trigonal BaZnO2 (barium zincate) [P3_121]
functional: BEEF-vdW
volume: 18 Å³/atom
experiment: volume 16.84 Å³/atom (diffraction)

orthorhombic SrIn2 [Imma]
functional: LDA
volume: 28 Å³/atom